Simulation summary

optB86b-vdW gives the (110) surface of B2 NiAl in Pm-3m (12.3 Å film) a work function of 4.92 eV. Experimentally, it has a work function of 4.81 eV (CsCl structure (B2), (110) face, photoemission low-energy cutoff). DFT-PBEsol predicts that the (001) surface of AgCuSn in I4/mmm (19.2 Å film) has a work function of 4.32 eV. PBE+D3(BJ) gives a two-dimensional crystal of WReSe4 in P-1, no. 2 (1 monolayer) a work function of 4.77 eV. DFT (LDA) predicts that the tricobalt tetraselenide (001) surface in C2/m, no. 12 (film 10.6 angstroms in thickness) has a work function of 5.22 eV. DFT (LDA) gives the Mo2Ga5 (100) surface in P4/mbm, no. 127 (film 4.6 angstroms in thickness) a work function of 4.36 eV. DFT (r2SCAN) gives the half-Heusler yttrium platinum antimonide (110) surface (film 9.2 angstroms in thickness) a work function of 3.57 eV. DFT (LDA) gives the (0001) surface of rhombohedral Sb in R-3m (18.4 Å film) a work function of 4.47 eV. Experiment gives Sb (rhombohedral, R-3m) a work function of 4.6 eV. DFT-PBEsol predicts that the tungsten dinitride (11-20) surface in P6_3/mmc, no. 194 (film 5.8 angstroms in thickness) has a work function of 4.06 eV. SCAN predicts that the TaMo4 (0001) surface in R-3m, no. 166 (film 9.1 angstroms in thickness) has a work function of 4.01 eV. DFT (LDA) gives the B20 nickel monosilicide (001) surface in P2_13, no. 198 (film 9.0 angstroms in thickness) a work function of 4.85 eV. Experimentally, NiSi (Pnma) has a work function of 4.82 eV. DFT-PBEsol predicts that the ZrTiSiGe (010) surface in P2_1/m, no. 11 (film 5.6 angstroms in thickness) has a work function of 3.90 eV. DFT (LDA) gives the CoNi2Si6 (100) surface in Immm, no. 71 (film 5.7 angstroms in thickness) a work function of 5.08 eV. DFT-PBE gives the titanium monosilicide (010) surface in Cmmm, no. 65 (film 8.4 angstroms in thickness) a work function of 3.60 eV. DFT-PBE gives the Ti2CN (001) surface in Pmmn, no. 59 (film 18.1 angstroms in thickness) a work function of 3.83 eV. DFT (LDA) predicts that the TiWGe2Si2 (110) surface in F222, no. 22 (film 6.2 angstroms in thickness) has a work function of 4.47 eV. DFT-PBEsol gives the (110) surface of L10 NiFe in P4/mmm (10.5 Å film) a work function of 4.72 eV. DFT-PBEsol predicts that the orthorhombic ruthenium diboride (100) surface (film 5.7 angstroms in thickness) has a work function of 5.17 eV. DFT-PBE gives a (110)-oriented slab of PdAl (~9 Å thick) a work function of 4.74 eV. DFT-PBEsol predicts that the FeNiB2 (010) surface in Pmn2_1, no. 31 (film 10.2 angstroms in thickness) (remark: doubtful) has a work function of 4.51 eV. PBE+SOC gives the face-centered cubic platinum (001) surface (film 9.9 angstroms in thickness) a work function of 5.59 eV. In the lab, Pt (Fm-3m) shows a work function of 5.32 eV (effective work function). DFT-PBEsol predicts that the L11 NiCu (10-10) surface in R-3m, no. 166 (film 6.4 angstroms in thickness) has a work function of 4.90 eV. DFT (LDA) predicts that the NbWO4 (100) surface in Cmmm, no. 65 (film 3.5 angstroms in thickness) has a work function of 6.08 eV. DFT-PBEsol predicts that the (001) surface of IrCoSi2 in P21 (9.2 Å film) has a work function of 4.72 eV. revPBE gives the C54 titanium digermanide (001) surface (film 4.4 angstroms in thickness) a work function of 3.72 eV.